In experiments on Tl4PbTe3 (I4/mcm), the band gap is 0.19 eV (tetragonal, single crystal, ellipsometry / UV-vis diffuse reflectance). When tetragonal Tl$_4$PbTe$_3$ [I4/mcm] is calculated with HSE06, the calculated energy gap is 0.37 eV.

We ran r2SCAN+rVV10 on orthorhombic BeFeF$_4$ [Cmcm] and found that its volume per atom is 11.2 Å³/atom.

We ran r2SCAN on orthorhombic LuZrCdTl$_5$ [Pmmm] and found that its ΔH$_f$ is -0.10 eV per atom.

When tetragonal Ti$_6$CuAg$_2$ [I4/mmm] is calculated with r2SCAN, the volume per atom is 16.5 Å³/atom.

When Mg6TiO8 [Fm-3m] is calculated with HSE06, the 300 K lattice thermal conductivity (LTC) along a from the Peierls–Boltzmann equation using HSE06 is 11.57 W m⁻¹ K⁻¹, the κ$_{lat}$ along the b axis at 300 K from the phonon Boltzmann equation in HSE06 is 11.57 W m⁻¹ K⁻¹, the κ$_L$,c (300 K, BTE, HSE06) is 11.57 W m⁻¹ K⁻¹, the HSE06 BTE mean free path Λ$_{50}$ at 50% thermal conductivity accumulation at 300 K is 40.8 nm, the mean phonon thermal conductivity κ$_{ph}$ at 300 K for isotopically pure material (Boltzmann transport, HSE06) is 11.82 W m⁻¹ K⁻¹ and the fractional four-phonon scattering rate Γ$_4$/Γ$_{tot}$ of heat-carrying phonons at 300 K from the HSE06 Boltzmann transport equation (BTE) is 4.4 %.

We ran r2SCAN+rVV10 on Cs2DyAg3Te4 [Pnma] (remark: 4f moments left out) and found that its magnetic moment is 0.00 μB per atom.

We ran r2SCAN+rVV10 on SnAs2Te4 [R-3m] and found that its ΔH$_f$ is -0.06 eV per atom.

When the (100) surface of BaBi3O4SeI [C2/m] is calculated with r2SCAN, the ionization potential (IP) is 5.55 eV.

We ran r2SCAN+rVV10 on the (001) orthorhombic Cu$_2$CdSiTe$_2$Se$_2$ surface [Fmm2] and found that its specific surface energy is 0.44 J m⁻².

When KSrTiTaO6 [F-43m] is calculated with DD-RSH-CAM with spin-orbit coupling, the calculated energy by which the lowest direct gap exceeds the band gap with the DD-RSH-CAM functional is 0.00 eV.

We ran r2SCAN on orthorhombic Pa$_2$BeB$_{10}$ [Cmmm] and found that its magnetic moment is 0.00 μB per atom.

We ran r2SCAN on the (100) surface of GdMnCu4 [Cmmm] and found that its work function φ is 3.96 eV.

When monoclinic NaBi$_3$S$_5$ [C2/m] is calculated with r2SCAN+rVV10, the bulk modulus B is 44 GPa.

We ran Boltzmann equation in r2SCAN, with Ga's mass set to 27 on rhombohedral YGa(BO$_3$)$_2$ [R$\bar{3}$] (temperature: 300, grain: 20, mass of: Ga, mass: 27.0) and found that its relative coherence contribution to the lattice thermal conductivity at 300 K (BTE, r2SCAN, one element's mass changed) is 3.58 %, its four-phonon scattering fraction for heat-carrying modes at 300 K from the Boltzmann transport equation with r2SCAN and an altered atomic mass for one element is 3.8 %, its phonon MFP at 50% κ$_L$ accumulation at 300 K from the r2SCAN BTE with the atomic mass of one element modified is 44.7 nm, its κ$_{ph}$,a (300 K, r2SCAN BTE, modified mass for one atomic species) is 10.87 W m⁻¹ K⁻¹, its r2SCAN lattice thermal conductivity κ$_{lat}$ in the b direction at 300 K from the Boltzmann transport equation with one element's mass altered is 10.87 W m⁻¹ K⁻¹ and its κ$_L$ along c at 300 K (r2SCAN BTE, mass of one atomic species changed) is 9.45 W m⁻¹ K⁻¹.

When the (102) tetragonal Sr$_2$La surface [P4/nmm] is calculated with r2SCAN, the specific surface energy is 0.45 J m⁻².

We ran HSE06+D3 on rhombohedral CdGa$_4$Sb$_4$Se [R3m] and found that its calculated energy gap is 0.95 eV.